DFT results

ordered Cd0.5Zn0.5Br2, atomically thin sheet, on the lattice of CdZnCl4
functional: rSCAN
EA: 3.25 eV

NaInRe2O8 in I-4, on the lattice of NaAuRe2O8
functional: AM05
calculated energy band gap: 0.49 eV

Ge2Au2Te5 in P-3m1, trigonal, on the lattice of Ge2Sb2Te5
functional: rVV10
remark: doubtful
D(E) averaged from about 0.2 eV below to about 0.2 eV above EF: 0.812 states/eV per atom

magnesium zinc oxide MgZn5O6 in P3m1, trigonal, -1% uniaxial strain along [1-100]
functional: LDA
calculated energy band gap: 0.90 eV

SnGeSeTe in R3m, rhombohedral, -0.5% biaxial strain in the (11-20) plane
functional: LDA
calculated energy band gap: 0.34 eV

ordered Hf0.75Zr0.25O2 in Amm2, orthorhombic, +1.5% biaxial strain in the (001) plane, other dimensions held
functional: PET-OMat-S+D3(BJ) (machine-learned potential)
E_strain: 9.127 meV/atom
mean in-plane stress (negative in compression): 8.530 GPa

Li2IrO3 in C2/m
functional: PBE
largest atomic spin magnetic moment: 0.537 μ_B
measured: Li2IrO3 (Fddd): ordered moment = 0.47 μB (for Ir, for a moment that rotates on an ellipse, at 5.6 K, by neutron diffraction, on a powder)

Mn2InSb in P-6m2
functional: SevenNet-l3i5 (machine-learned potential)
remark: without LO-TO splitting
ω_max(Γ): 237 cm⁻¹

tantalum nitride Ta3N5 in Imm2, orthorhombic, -1.5% biaxial strain in the (001) plane
functional: GLLB-SC
average electron effective mass: 1.27 m0

Pd2PtNiSi4 in Pm
functional: r²SCAN
enthalpy of formation: -0.54 eV/atom

HgPbO3 in R32
functional: r²SCAN
remark: doubtful
D(E) averaged from about 0.2 eV below to about 0.2 eV above EF: 0.092 states/eV per atom

Sc2FeAl3 in R-3m
functional: PET-OMat-S (machine-learned potential)
cell volume per atom: 16.9 Å3/atom

Ge4SnC3 in P3m1, trigonal, +1.5% biaxial strain in the (0001) plane
functional: PET-OMat-S (machine-learned potential)
E_strain: 4.363 meV/atom
mean in-plane stress (negative in compression): 2.783 GPa

Ni3Ru4 intermetallic in C2/m, monoclinic
functional: r2SCAN+rVV10
remark: doubtful: it includes the strain energy of another functional's geometry
enthalpy of formation: 0.12 eV/atom

iridium silicide Ir2Si in P6_3/mmc, hexagonal, at 10 GPa
functional: r²SCAN
D(E) averaged from about 0.2 eV below to about 0.2 eV above EF: 0.438 states/eV per atom

CdGe2I6 in P-3m1, +3% biaxial strain in the (0001) plane, other dimensions held
functional: PBE0@PBE
calculated energy band gap: 3.34 eV